{"formula": "RhCs2Cl4IBr", "sg": "No. 107", "xc": "vdW-DF-C09", "net spin moment [μB per atom]": 0.11}
{"formula": "AlNi12P3", "sg": "No. 123", "case": "+1.6% biaxial strain in the (100) plane", "xc": "HISS", "average volume per atom [Å^3/atom]": 10.4}
{"formula": "fluorite-type AmO2", "xc": "PBEsol+U", "maximum local spin moment [μ_B]": 5.713}
{"formula": "Co3NiRu3", "sg": "No. 160", "xc": "DFT-PBEsol", "average volume per atom [Å^3/atom]": 11.8}
{"formula": "Ta2GaSe2", "sg": "R-3m", "case": "-1.5% biaxial strain in the (0001) plane", "xc": "r²SCAN+D3(BJ)", "DOS within ~0.2 eV of EF [states/eV per atom]": 0.430, "strain-induced change in total energy [meV atom⁻¹]": 5.247, "direction-averaged in-plane stress σip (positive for tension) [GPa]": -2.834}
{"formula": "C18H10Cl2N2O4", "sg": "P21/c", "xc": "PET-OMAD-S+D3(BJ) (machine-learned potential)", "average volume per atom [Å^3/atom]": 9.9, "experiment": "volume = 10.73 Å³/atom (300 K, diffraction)"}
{"formula": "CdZnRu4Y6", "sg": "No. 123", "case": "at 2 GPa", "xc": "PET-MAD-S 1.6 (machine-learned potential)", "average volume per atom [Å^3/atom]": 20.6}
{"formula": "PbCoMgLi", "sg": "No. 216", "xc": "AM05", "remark": "doubtful", "maximum local spin moment [μ_B]": 0.187}
{"formula": "RhMg3O6", "sg": "No. 148", "xc": "DFT-r2SCAN", "remark": "doubtful: a missing or small moment may come from starting with too little spin, or none", "heat of formation [eV atom⁻¹]": -1.96}
{"formula": "B6As5Sb", "sg": "No. 6", "case": "-1% biaxial strain in the (100) plane", "xc": "DFT-HSE06", "maximum distance from As to its first-shell neighbors [Å]": 2.113, "ε⊥ (normal to the (100) plane) [%]": 0.320}
{"formula": "V2LuLaO8", "sg": "No. 119", "case": "-2.4% biaxial strain in the (100) plane", "xc": "DFT-PBEsol", "average volume per atom [Å^3/atom]": 13.3}
{"formula": "Zn3Cd2Se5", "sg": "No. 119", "case": "+1.2% biaxial strain in the (001) plane", "xc": "DFT-PBEsol", "orientationally averaged effective hole mass (harmonic average) [m0]": 0.194, "strain-induced change in total energy [meV atom⁻¹]": 1.323, "direction-averaged in-plane stress σip (positive for tension) [GPa]": 0.713}
{"formula": "CdO", "sg": "Fm-3m", "case": "on the lattice of CaO", "xc": "DFT-PBEsol", "B0 [GPa]": 119, "experiment": "unstrained CdO (monteponite, Fm-3m): bulk modulus = 148 GPa (298 K, isothermal, K' fixed at 4)"}
{"formula": "CBrN", "sg": "No. 44", "xc": "HSE03", "calculated E_gap [eV]": 5.95}
{"formula": "PtSnS4", "sg": "No. 164", "xc": "r²SCAN+D3(BJ)", "heat of formation [eV atom⁻¹]": -0.54}
{"formula": "Ac2NOCl", "sg": "P3m1", "xc": "DFT-r2SCAN", "heat of formation [eV atom⁻¹]": -2.66}